First-principles data

| compound | method | V/N [Å³ per atom] | experiment |
|---|---|---|---|
| rhombohedral TiF3 | HSE06 hybrid DFT | 15.3 | volume = 14.53 Å³/atom (diffraction) |